Simulation summary

* erbium iron silicide ErFe2Si2 in I4/mmm, biaxially strained by +2% in the (001) plane: PBEsol length of lattice vector a 3.966 Å, calculated density 7.607 g/cm3, average nearest-neighbor distance 2.413 Å, shortest Fe–neighbor distance in the first coordination shell 2.253 Å, longest center-to-vertex distance in the Fe coordination polyhedron 2.253 Å [experimental value: unstrained ErFe2Si2 (I4/mmm): a = 3.882, c = 9.876 Å (293 K, powder diffraction)]
* Lu2CN2O2 in P-3m1: PBEsol enthalpy of formation -2.22 eV/atom
* double perovskite Ba2ScTaO6 in Fm-3m: r2SCAN+D3(BJ)-ATM atomic volume 13.9 A^3/atom
* In3AlNSb3 in Amm2, +1.5% shear strain between [010] and [001]: PET-OMAD-S (machine-learned potential) strain energy 0.346 meV per atom, shear stress 0.300 GPa
* YPdZn4 intermetallic in R3m: SG4 theoretical band gap Eg 0.00 eV
* Cu4Cd2SiGeS8 in Pm: PBEsol enthalpy of formation -0.50 eV/atom
* Ti6Nb3Ni2Pd intermetallic in Cmmm: WC D(E) averaged from about 0.4 eV below to about 0.4 eV above EF 1.115 states/eV per atom
* MgSiAsP in I212121: PBEsol (remark: doubtful) average high-frequency dielectric constant 9.549, static refractive index n(0) averaged over directions 3.090